Q: What does r2SCAN give for LiSrAs in P63/mmc?
A: The formation energy per atom is -1.2 eV atom⁻¹.

Task: estimate the r2SCAN result for SrMn2Cl6 in P-31m (remark: without LO-TO splitting).
Answer: highest Γ-point phonon frequency 256 cm-1

Q: What does HSE06 give for RbKBaSrI6 in R3 (remark: doubtful: it includes the strain energy of another functional's geometry)?
A: The ΔH_mix relative to K2BaSrI6 (R3) and Rb2BaSrI6 (R3) is 1.224 meV per atom.

Q: What does HSE06 give for Hf2GaN in R-3m?
A: The mean atomic volume is 15 Å^3/atom.

Task: estimate the LDA result for Cu2In in C2/c (+2.4% biaxial strain in the (010) plane).
Answer: density of states N(E) averaged over approximately EF ± 0.2 eV 0.280 states/eV per atom

Q: What does HSE06 give for BeCdGe2As4 in I-4 (+2% uniaxial strain along [001], other dimensions held) (remark: without LO-TO splitting)?
A: The highest Γ-point phonon frequency is 468 cm-1.

Q: What does r2SCAN give for HfMoGaC in P-3m1?
A: The density ρ is 10.10 g cm⁻³, the average nearest-neighbor distance ⟨dNN⟩ is 2.330 Å, the cell length a is 3.186 Å, the unit-cell parameter c is 13.32 Å and the average distance from the Mo site to its 3 nearest neighbors is 2.140 Å.

Q: What does LDA give for TiMnIrNi in Pmmm (remark: not the ground state)?
A: The calculated electronic band gap is 0.0 eV.

Task: estimate the PBEsol result for Pd2Tl3 in P-3m1 (-0.8% biaxial strain in the (10-10) plane).
Answer: density of states N(E) averaged over approximately EF ± 0.2 eV 0.281 states/eV per atom, strain energy 1.037 meV per atom and average in-plane stress (tensile positive) -0.989 GPa

Q: What does GFN1-xTB (tight binding) give for PtS in P42/m (+1.5% biaxial strain in the (001) plane, other dimensions held) (remark: without LO-TO splitting)?
A: The highest Γ-point phonon frequency is 349 cm-1.

Q: What does r2SCAN give for wurtzite AlN in P63mc (+1% uniaxial strain along [0001])?
A: The mean atomic volume is 10 Å^3/atom.
Experimentally, unstrained AlN (P63mc) has a volume of 10.43 Å³/atom (diffraction).

Q: What does PET-OMat-S (machine-learned potential) give for InNi2Sn in P4/mmm?
A: The lowest optical phonon frequency at Γ (imaginary shown as negative) is 39.29 cm-1.

Task: estimate the r2SCAN result for Sc3InN4 in Pmmm (+2.4% biaxial strain in the (010) plane) (remark: without LO-TO splitting).
Answer: highest Γ-point phonon frequency 575 cm-1

Task: estimate the PET-MAD-S 1.6 (machine-learned potential) result for Co4ZrTaSi4 in Cmmm (remark: without LO-TO splitting).
Answer: highest Γ-point phonon frequency 551 cm-1

Task: estimate the HSE06 result for Fe2AlSi in P4/mmm.
Answer: mean atomic volume 11 Å^3/atom

Q: What does MS1 give for Al8Sb5As3 in R3?
A: The formation energy per atom is -0.2 eV atom⁻¹.

Task: estimate the HSE06 result for Sr4CdHgAs4 in Cm (-0.5% biaxial strain in the (001) plane).
Answer: cell length a 16.88 Å, lattice parameter b 4.440 Å, unit-cell parameter c 7.702 Å, density ρ 5.542 g cm⁻³, average nearest-neighbor distance ⟨dNN⟩ 2.881 Å and shortest Cd–neighbor distance in the first coordination shell 2.689 Å

Task: estimate the r2SCAN result for tetragonal BaMoO4 (+2.4% uniaxial strain along [100], other dimensions held).
Answer: calculated minimum direct band gap 4.468 eV
In experiments on unstrained BaMoO4 (scheelite, I41/a), the optical gap is 4.3 eV (powder, solid-state synthesis at 900 C, crystallite size 154 nm, UV-Vis absorption).

Task: estimate the HSE06 result for TaNi4 in I4/m.
Answer: calculated electronic band gap 0.0 eV

Q: What does PBEsol give for AlSe in Pnnm?
A: The calculated electronic band gap is 1.5 eV.

Q: What does HSE06 give for CdSc3O in Pm-3m?
A: The mean atomic volume is 17 Å^3/atom.

Task: estimate the PBEsol result for Ra2YMoO6 in Fm-3m (-1.5% biaxial strain in the (001) plane) (remark: without LO-TO splitting).
Answer: highest Γ-point phonon frequency 781 cm-1

Task: estimate the LDA result for PbCO2Cl in C2/m.
Answer: mean high-frequency relative permittivity 4.660 and orientationally averaged refractive index in the long-wavelength limit 2.159

Task: estimate the HSE06 result for ScHfRuCu in F-43m.
Answer: density of states N(E) averaged over approximately EF ± 0.2 eV 0.414 states/eV per atom and average vF 6.182 10⁵ m/s

Q: What does r2SCAN give for Ba4PtPd in C2/m (remark: without LO-TO splitting)?
A: The highest Γ-point phonon frequency is 103 cm-1.

Task: estimate the r2SCAN result for MoMgZn2 in P4/mmm.
Answer: density of states N(E) averaged over approximately EF ± 0.2 eV 0.472 states/eV per atom, average vF 5.673 10⁵ m/s, direction-averaged ωp 5.809 eV, ħω_p,ab 6.305 eV, intraband plasma energy for polarisation parallel to the c axis 4.662 eV and ρ0λ averaged over transport directions 10.04 10⁻¹⁶ Ω m²

Q: What does HSEsol give for VCo in Pm-3m?
A: The mean atomic volume is 12 Å^3/atom.

Task: estimate the r2SCAN result for AcAlTe2 in P21/m.
Answer: static dielectric constant 33

Task: estimate the rev-vdW-DF2 result for Y3Cu2Al in P4/mmm.
Answer: formation energy per atom -0.3 eV atom⁻¹

Q: What does r2SCAN+D3(BJ) give for SrCu3Ga in I4mm?
A: The density of states N(E) averaged over approximately EF ± 0.2 eV is 0.414 states/eV per atom.

Task: estimate the rev-vdW-DF2 result for La2Pt4ZnAg3 in C222 (+2% biaxial strain in the (100) plane, other dimensions held).
Answer: calculated electronic band gap 0.0 eV

Task: estimate the SevenNet-l3i5 (machine-learned potential) result for La3LuAg4O4 in I4mm.
Answer: lowest optical phonon frequency at Γ (imaginary shown as negative) -33.43 cm-1